Simulation summary

According to r2SCAN meta-GGA, MgO5Zn4 (Immm, No. 71) (-1% biaxial strain in the (001) plane) has a lattice constant a of 2.985 Å, a lattice constant b of 4.218 Å, a lattice constant c of 15.19 Å, a density of 6.351 g/cm³, a mean distance to the nearest neighbour of 2.106 Å and a shortest distance from Zn to its first shell of neighbours of 2.109 Å. According to r2SCAN meta-GGA, Sc2O3 (P63/mmc) (on the lattice of Ga2O3) has a shear modulus (Hill average) of 65.28 GPa, a Young's modulus (Hill average) of 184.5 GPa, an elastic constant C11 of 519.1 GPa, an elastic constant C12 of 447.9 GPa and an elastic constant C13 of 216.8 GPa. Measurements on Sc2O3 (Ia-3) find a shear modulus of 90.5 GPa (on a polycrystal). Measurements on unstrained Sc2O3 (cubic, Ia-3) find a Young's modulus of 220 GPa (293 K). According to HSE06 hybrid DFT, Be2Cd3Se4Te (Imm2) has an energy of formation of -0.7 eV/atom. At the DFT (PBEsol) level, Au2GeMgS4 (Pmn2_1, No. 31) shows an energy of formation of -0.4 eV/atom.